First-principles data

According to rev-vdW-DF2, the (1 0 0) facet of tetragonal thorium antimonide (ThSb$_2$) (space group P4/nmm, no. 129) (8.7-Å-thick slab) (remark: doubtful: it includes the strain energy of another functional's geometry) has a γ$_{surf}$ of 1.18 J/m². At the HSE06 hybrid DFT level, the (11$\bar{2}$0) facet of rhombohedral lithium scandium sulfide (LiScS$_2$) (space group R$\bar{3}$m, no. 166) (7.4-Å-thick slab) shows an ionisation energy of 6.08 eV. According to r2SCAN+D4, the (11-20) surface of wurtzite MgTe (space group P63mc) (6.9 Å film) has a computed minimum direct band gap of 3.326 eV. In experiments on bulk MgTe (β, wurtzite, P63mc), the band gap is 3.49 eV (direct). According to DFT (PBE), AuCu3Sn4 (space group P2/m) has a mean density of states in a window of roughly ±0.4 eV centred on E$_F$ of 0.365 states/eV per atom. At the DFT (PBE) level, the (10$\bar{1}$0) wurtzite GaSb surface (space group P6$_3$mc, no. 186) (15.2-Å-thick slab) shows a CBM depth below vacuum of 4.06 eV. As measured, GaSb (F-43m) has an electron affinity of 4.06 eV (approximate value). At the DFT (PBEsol) level, the point defect Zn$_{Ga}$ in trigonal ordered Ga$_{0.5}$Al$_{0.5}$N (space group P3m1, no. 156) (substituted fraction x = 1/9) (remark: doubtful: the moment doesn't fit the electron count, so bands are partly filled on this k-mesh) shows a cell spin magnetic moment of 0.793 Bohr magnetons and a largest on-site spin moment of 0.058 Bohr magnetons. According to DFT (PBE), S substituting for Br in PbFBr (space group P4/nmm) (1 in 8) has a cell spin magnetic moment of 0.999 Bohr magnetons and a largest on-site spin moment of 0.453 Bohr magnetons. According to r2SCAN+rVV10, the (010) surface of LiCo2GaO4 (space group C2/m) (5.7 Å film) has a mean density of states in a window of roughly ±0.2 eV centred on E$_F$ of 0.642 states/eV per atom. At the PBE+D3(BJ) level, In4AlGa3S2Se6 (space group P3m1) (remark: doubtful: the cell and its end members may not have kept one structure) shows a ΔH$_{mix}$ relative to In$_2$Ga$_2$SSe$_3$ (P3m1) and In$_2$Al$_2$SSe$_3$ (P3m1) of -4.388 meV/atom. According to DFT (PBE), the point defect Ga$_{Si}$ in monoclinic ordered Ge$_{0.75}$Si$_{0.25}$O$_2$ (space group C2/m, no. 12) (substituted fraction x = 1/4) (remark: doubtful: it includes the strain energy of another functional's geometry) has an energy of substitution of 3.87 eV. At the HSE03 level, cubic Li$_2$S shows a computed largest energy gap near the Fermi level of 4.136 eV and a computed E$_{LUMO}$ − E$_{HOMO}$ of 4.136 eV. At the PBE0@PBE level, the (0 1 0) monoclinic ordered Ge$_{0.5}$Si$_{0.5}$O$_2$ surface (space group Pc, no. 7) (5.1-Å-thick slab) shows a computed band-gap energy of 6.94 eV. According to r2SCAN+SOC, the point defect Al$_{Si}$ (next to 2 Co and 2 Ni) in orthorhombic cobalt nickel silicide (CoNi$_2$Si$_6$) (space group Immm, no. 71) (substituted fraction x = 1/24) has a mean density of states in a window of roughly ±0.4 eV centred on E$_F$ of 0.149 states/eV per atom. According to HSE06@PBE, the (110) surface of HfPtSi (space group F-43m) (10.8 Å film) (remark: doubtful: the step to a band edge, which was taken from another method's bands, may not hold here) has a computed minimum direct band gap of 0.547 eV. At the DFT (PBEsol) level, the point defect Pt$_{Cu}$ (site 2 of 2) in tetragonal PbCu$_2$GeS$_4$ (space group I$\bar{4}$, no. 82) (25% Pt-doped, at a (001) biaxial strain of -1.2% (ordered structure's axes)) shows a computed largest energy gap near the Fermi level of 0.394 eV and a computed E$_{LUMO}$ − E$_{HOMO}$ of 0.000 eV. In experiments on undoped PbCu2GeS4 (phase not stated), the band gap is 1.55 eV (trigonal). According to SevenNet-0 (machine-learned potential), Br substituting for S (site 2 of 3) in Zn5S3Se2 (space group Cm) (1 in 9) has an energy of substitution of 0.34 eV. At the DFT (PBE) level, cristobalite-type AlPO$_4$ (space group I$\bar{4}$, no. 82) shows a V/N of 16.0 Å³/atom. Experimentally, AlPO4 (P3221) has a volume of 12.88 Å³/atom (298 K, diffraction). At the revPBE level, a two-dimensional (2D) nanosheet of ordered GeTe$_{0.625}$Se$_{0.375}$ shows a computed band-gap energy of 0.96 eV. According to DFT (PBE), rhombohedral scandium aluminum arsenide (ScAlAs$_2$) (space group R$\bar{3}$m, no. 166) has a mean density of states in a window of roughly ±0.4 eV centred on E$_F$ of 0.226 states/eV per atom. At the vdW-DF level, a (111) thin film of Co (around 10 angstroms thick, outermost cobalt swapped out for platinum) shows a work function φ of 5.29 eV. According to DFT (PBE), the (11$\bar{2}$0) facet of trigonal tantalum vanadium carbide (TaVC) (space group P3m1, no. 156) (7.6-Å-thick slab) has a γ$_{surf}$ of 3.31 J/m². At the DFT (PBEsol) level, the (11$\bar{2}$0) trigonal Ca$_2$SbCl surface (space group P3m1, no. 156) (9.2-Å-thick slab) shows a CBM depth below vacuum of 2.79 eV. According to DFT (PBE), the (11-20) surface of ScNb (space group P-6m2) (7.7 Å film) has a mean density of states in a window of roughly ±0.2 eV centred on E$_F$ of 1.578 states/eV per atom. According to GLLB-SC, a two-dimensional (2D) nanosheet of CdI2-type HfSe$_2$ (2L) has an orientationally averaged effective hole mass (harmonic average) of 0.214 m₀. At the DFT-LDA level, hexagonal VBC (space group P$\bar{6}$m2, no. 187) shows a mean density of states in a window of roughly ±0.4 eV centred on E$_F$ of 0.640 states/eV per atom. At the r2SCAN meta-GGA level, a neutral Mg interstitial in MgZnSe2 (space group R-3m) (28-atom cell) shows a maximum atomic displacement in the host lattice of 2.868 Å. According to MACE-MPA-0 (machine-learned potential), the (11$\bar{2}$0) facet of rhombohedral zinc tin telluride (ZnSnTe$_3$) (space group R3m, no. 160) (4.2-Å-thick slab) has a γ$_{surf}$ of 0.03 J/m². At the DFT (PBE) level, the (1 0 0) facet of orthorhombic platinum germanide (Pt$_3$Ge$_2$) (space group Cmcm, no. 63) (5.3-Å-thick slab) shows a work function φ of 5.06 eV. According to DFT (PBE), a (001) thin film of In (around 7 angstroms thick, outermost indium swapped out for tin) (remark: doubtful) has a mean density of states in a window of roughly ±0.2 eV centred on E$_F$ of 0.298 states/eV per atom. At the r2SCAN meta-GGA level, a neutral H interstitial in C49 TiSi2 (space group Cmcm) (30-atom cell) shows a mean density of states in a window of roughly ±0.4 eV centred on E$_F$ of 0.273 states/eV per atom. At the HSE06 hybrid DFT level, the point defect Se$_{P}$ in cubic Al$_4$P$_3$N (space group P$\bar{4}$3m, no. 215) (substituted fraction x = 1/12) (remark: doubtful) shows a cell spin magnetic moment of 0.000 Bohr magnetons and a largest on-site spin moment of 0.000 Bohr magnetons. At the MS2 level, Al substituting for Zn (site 2 of 2) in MgZn2O3 (space group R3) (1 in 8) (remark: doubtful: it includes the strain energy of another functional's geometry) shows an energy of substitution of -2.68 eV.